Calculated properties

crystal; symmetry; case; measured; functional; remark; result
ZrS2; -; sheet, +1% biaxial strain in its plane; -; HSE06@PBE; -; calculated Eg^dir 2.911 eV
Al6MoO12 (aluminum molybdenum oxide); R-3, No. 148; +1.12% shear strain between [11-20] and [1-100]; -; r2SCAN; -; "E(ε) − E(0) 0.473 meV/atom; shear stress component 1.504 GPa"
LiSnTeSe; R3m, No. 160; -; -; PET-OMat-S (machine-learned potential); -; "G_VRH 19.25 GPa; modulus of elasticity (Hill average) 48.44 GPa; second-order elastic constant C11 63.86 GPa; second-order elastic constant C12 27.84 GPa; second-order elastic constant C13 16.69 GPa; second-order elastic constant C33 53.81 GPa"
Ba2ZrSnO6 (barium zirconium tin oxide); P4/mmm, No. 123; at 4 GPa; -; PBEsol; -; volume 14.1 Å^3/atom
TiSiC2; P6_3mc, No. 186; -2% biaxial strain in the (0001) plane; -; PET-OMAD-S (machine-learned potential); -; volume 11.3 Å^3/atom
MgCd3S2Se2; Cm, No. 8; -1% biaxial strain in the (001) plane; -; PW91; -; electron effective mass 0.13 m_0
trigonal Te; -; -; volume = 34.00 Å³/atom (diffraction); PBE; -; volume 35.1 Å^3/atom
Hf2S3Se; P3m1; -; -; PET-OMAD-S+D3(BJ) (machine-learned potential); -; formation energy per atom -1.61 eV/atom
PbSnTe2; R-3m; -; -; PBEsol; -; lowest zone-centre optic mode frequency (negative when imaginary) 38.25 cm^-1
La5YO9 (lanthanum yttrium oxide); Cm, No. 8; -; -; PBEsol; -; "cell parameter a 20.07 Å; b-axis lattice constant 3.872 Å; c lattice constant 5.993 Å; density 6.615 g cm⁻³; mean nearest-neighbour (NN) spacing 2.351 Å; angle β between the conventional lattice vectors a and c 90.12 °"
GeSiO4; P63; at 9 GPa; -; PBEsol; -; electron effective mass 0.79 m_0
GaAlSb2 (gallium aluminum antimonide); P3m1, No. 156; -; -; PBEsol; -; lowest zone-centre optic mode frequency (negative when imaginary) 41.37 cm^-1
Ba2LaNbO6 (barium lanthanum niobium oxide); C2/m, No. 12; -3.6% biaxial strain in the (001) plane; -; PET-OMAD-S (machine-learned potential); -; lowest zone-centre optic mode frequency (negative when imaginary) 107.6 cm^-1
ZrPtS4 (zirconium platinum sulfide); P2/c, No. 13; -; -; PBE+D3(BJ); without LO-TO splitting; highest phonon wavenumber at q = 0 (without LO–TO splitting) 340 cm^-1
RbKNb2O6; P4/mmm; -0.8% uniaxial strain along [001]; -; PBEsol; -; volume 12.8 Å^3/atom
intermetallic EuLa3Rh2Al14; Imm2, No. 44; -; -; PBE+U; -; magnetization M 0.35 μB/atom
VS2; P42/mnm; -; -; PBEsol; -; average DOS within approximately ±0.2 eV of the Fermi level 0.771 states/eV per atom
MnBi; P63/mmc; +1.2% biaxial strain in the (0001) plane; -; PBEsol; doubtful; E(ε) − E(0) 2.338 meV/atom
η-AuSn4; Ccce, No. 68; -; -; LDA; -; average DOS within approximately ±0.2 eV of the Fermi level 0.439 states/eV per atom
intermetallic RhCu; Pm-3m, No. 221; -; -; RPBE; -; magnetization M 0.49 μB/atom
MgPbN2 (magnesium lead nitride); R-3m, No. 166; -; -; WC; -; "G_VRH 96.22 GPa; modulus of elasticity (Hill average) 232.6 GPa; second-order elastic constant C11 292.1 GPa; second-order elastic constant C12 73.83 GPa; second-order elastic constant C13 52.36 GPa; second-order elastic constant C33 259.8 GPa"
CdHgZn2Se4 (cadmium mercury zinc selenide); P3m1, No. 156; +1% biaxial strain in the (11-20) plane; -; RPBE; -; volume 28.8 Å^3/atom
tetragonal GeO2; -; -; band gap = 4.68 eV (rutile, 10 K, optical absorption); HSE06+D3(BJ); -; calculated electronic band gap 3.53 eV
InGaSe2 (indium gallium selenide); R3m, No. 160; -; -; PET-OMat-S+D3(BJ) (machine-learned potential); without LO-TO splitting; highest phonon wavenumber at q = 0 (without LO–TO splitting) 260 cm^-1
Zn2SSe; P3m1, No. 156; P3m1 order with 38% unlike pairs; -; PET-OMat-S (machine-learned potential); -; volume 21.9 Å^3/atom
Ta4WN4Cl4; P3m1, No. 156; at 6 GPa; -; rev-vdW-DF2; -; ΔV/V0 -11.58 %
intermetallic W6Ag; Fmmm, No. 69; -; -; EAM (force field); without LO-TO splitting; highest phonon wavenumber at q = 0 (without LO–TO splitting) 232 cm^-1
In4P2NSb; R3m, No. 160; -; -; r2SCAN+rVV10; -; average DOS within approximately ±0.2 eV of the Fermi level 0.109 states/eV per atom
chalcopyrite AgGaS2; -; at 4 GPa; AgGaS2 (I-42d) at ambient pressure: band gap = 2.73 eV (direct); HSE06; -; calculated Eg^dir 2.353 eV
Mo4SeTe7; Pm, No. 6; -; -; PBE+D3(BJ); -; "cell parameter a 6.314 Å; b-axis lattice constant 3.425 Å; c lattice constant 13.17 Å; density 7.952 g cm⁻³; mean nearest-neighbour (NN) spacing 2.677 Å; angle β between the conventional lattice vectors a and c 96.13 °"
Mn2Sb (manganese antimonide); P4/nmm, No. 129; spins ferromagnetic; Mn2Sb (P4/nmm): formation enthalpy = -7.8 kcal/mol (298 K); PBEsol; -; formation energy per atom 0.13 eV/atom
Pb2SSe; P-4m2, No. 115; -; -; PBE; -; formation energy per atom -0.38 eV/atom